First-principles data

1. Ir₂HgGa (space group Fm-3m): r²SCAN second-order elastic constant C44 4.30 GPa, polycrystalline Poisson's ratio ν (Hill average) 0.472, longitudinal wave speed cL in a polycrystal 3.674 km/s, shear sound speed (polycrystalline) 0.844 km/s, Debye temperature from elastic constants 114.7 K
2. Sc₂Cr₂CSi₂ (space group C2/m), 12 GPa: r²SCAN a-axis lattice constant 10.10 Å, lattice parameter b 3.401 Å, lattice parameter c 6.545 Å, calculated density 4.679 g/cm3, mean nearest-neighbour distance 2.118 Å, minimum distance from Cr to its nearest neighbors 1.849 Å
3. Ti2VSi3 (space group Amm2), -0.5% biaxial strain in the (010) plane: r²SCAN electronic density of states near the Fermi level (within about 0.2 eV) 0.565 states/eV per atom, energy relative to the unstrained structure 0.645 meV atom⁻¹, mean in-plane stress σ∥ (positive = tensile) -1.153 GPa
4. HfFe4Zr (space group F-43m): r2SCAN+rVV10 cell volume per atom 15 Å³/atom
5. HfVNi4Si4 (space group Cmmm), on the lattice of HfZrNi4Si4: PBEsol+SOC total magnetic moment per atom 0.1 μB per atom
6. K₂MgIBr₃ (space group Immm), 1.5 GPa: MGGAC 50th-percentile optical transition energy 9.643 eV
7. NbSn2S6 (space group C2/m), +3% uniaxial strain along [001], other dimensions held: SOGGA electronic density of states near the Fermi level (within about 0.2 eV) 0.211 states/eV per atom
8. C8H6N2O2S4 (space group P-1), at 1.5 GPa: r2SCAN+D3(BJ) cell volume per atom 11 Å³/atom [expt.: C8H6N2O2S4 (P-1) at ambient pressure: volume = 12.81 Å³/atom (298 K, diffraction)]